AM05 gives GeSi4 (C2) a calculated E_g^dir of 1.173 eV.
PBE predicts that IrTiSi4 (R-3m) (at 2 GPa) has a mean density of states in a window of roughly ±0.2 eV centred on E_F of 0.368 states/eV per atom.
LDA predicts that ZrSeN₂S (No. 119) has a mean density of states in a window of roughly ±0.2 eV centred on E_F of 0.512 states/eV per atom.
r2SCAN gives TiSiO₄ (No. 164) (at 6 GPa) a lattice parameter a of 5.318 Å, a c lattice constant of 9.427 Å, a mass density of 2.013 g/cm3, a mean distance to the closest neighbouring atom of 1.664 Å, a shortest Ti–neighbor distance in the first coordination shell of 1.749 Å and a maximum first-shell Ti–neighbour separation r_max of 1.795 Å.
PBEsol+SOC predicts that TiMo intermetallic (No. 65) (-2.4% uniaxial strain along [010], other dimensions held) has a calculated electronic band gap of 0.00 eV.
revPBE+D3(BJ) gives NaBi₂ intermetallic (No. 227) (remark: doubtful) a mean density of states in a window of roughly ±0.2 eV centred on E_F of 0.617 states/eV per atom.
SevenNet-0 (machine-learned potential) predicts that hafnium titanium nitride (HfTi₂N₃) (No. 71) has a shear modulus (VRH average) of 117.3 GPa, a Young's modulus E in the Hill approximation of 308.8 GPa, a Voigt-Reuss-Hill Poisson ratio ν_VRH of 0.316, a polycrystalline longitudinal elastic wave velocity v_l of 7.206 km s⁻¹, a transverse acoustic velocity v_T in polycrystalline form of 3.734 km s⁻¹ and a θ_D from the mean sound velocity of 570.0 K.
PBEsol gives GaBP2 (P-4m2) a c33 of 228.1 GPa and a c44 of 100.5 GPa.
MACE-MPA-0 (machine-learned potential) predicts that Fe₇Ni intermetallic (No. 187) has a c44 of 31.76 GPa, a Voigt-Reuss-Hill Poisson ratio ν_VRH of 0.165, a polycrystalline longitudinal elastic wave velocity v_l of 3.796 km s⁻¹, a transverse acoustic velocity v_T in polycrystalline form of 2.404 km s⁻¹ and a θ_D from the mean sound velocity of 353.2 K.
PBE gives vanadium niobium sulfide (VNbS₄) (No. 119) (remark: doubtful: it includes the strain energy of another functional's geometry) an E_form of -0.68 eV per atom.
r2SCAN gives Cd3ZnTe4 (Cm) (+1.5% biaxial strain in the (001) plane) a harmonic average of the effective mass of holes over crystal directions of 0.271 m_e, a strain energy of 2.548 meV/atom and a mean biaxial stress (tension positive) of 0.870 GPa.
PBE gives cobalt iron boride (CoFe₃B₄) (No. 6) a mass density of 7.074 g/cm3, a mean distance to the closest neighbouring atom of 1.960 Å, a lattice parameter a of 3.970 Å, a cell parameter along the b axis of 2.971 Å, a c lattice constant of 5.368 Å and a lattice angle β of the conventional cell of 90.39 degrees.
PW91 predicts that Ge₃Si₃C₂ (No. 156) has a calculated electronic band gap of 0.00 eV.
PBEsol gives SnZrO3 (P4mm) (remark: without LO-TO splitting) a highest-frequency Γ mode without LO–TO splitting of 588 cm-1.
PW91 gives YSc2Ga3N6 (Cm) (on the lattice of YSc2In3N6) a calculated electronic band gap of 1.06 eV.
PBE+U gives europium gallium phosphide (Eu₃Ga₂P₄) (No. 15) an E_form of -0.89 eV per atom.
PET-OMat-S+D3(BJ) (machine-learned potential) predicts that Al5B2P7 (Imm2) has an E_form of -0.39 eV per atom.
PET-OMat-S (machine-learned potential) predicts that hexagonal Li₃Sb (No. 194) has a shear modulus (VRH average) of 24.19 GPa, a Young's modulus E in the Hill approximation of 56.34 GPa, a c11 of 71.74 GPa, a c12 of 14.60 GPa, a c13 of 0.89 GPa and a c33 of 76.09 GPa.
HSE06@PBE gives TaO₂F (No. 131) (-0.8% biaxial strain in the (100) plane) a calculated E_g^dir of 4.428 eV. Experiment gives unstrained TaO2F (perovskite-type with empty A site, Pm-3m) a band gap of 4.1 eV (powder, diffuse reflectance).
PBEsol gives gamma′-TiCo₃ (remark: doubtful) a mean density of states in a window of roughly ±0.2 eV centred on E_F of 1.284 states/eV per atom and a spin polarization ratio near the Fermi energy of -47.69 %.
PET-MAD-S 1.6+D3(BJ) (machine-learned potential) predicts that MoWS2Se2 (P-6m2) (-0.75% biaxial strain in the (0001) plane) has a V/N of 18.9 Å^3/atom.
r2SCAN gives FeSb₂O₄ (No. 135) a net spin moment of 0.00 μB per atom.
r2SCAN predicts that zirconium sulfide (ZrS₂) (No. 141) has a mass density of 3.573 g/cm3, a mean distance to the closest neighbouring atom of 2.543 Å, a lattice parameter a of 5.081 Å, a c lattice constant of 11.19 Å and a shortest interatomic distance involving Zr of 2.543 Å. Experimentally, ZrS2 (hexagonal, P-3m1) has a density of 3.82 g/cm³ (theoretical density).
r2SCAN predicts that NbSn3Se8 (Cmmm) (at 1 GPa) (remark: doubtful: the cells may differ in a second way, such as a distortion that only some of them made, so their differences needn't come from the stated change) has a mean density of states in a window of roughly ±0.4 eV centred on E_F of 0.446 states/eV per atom.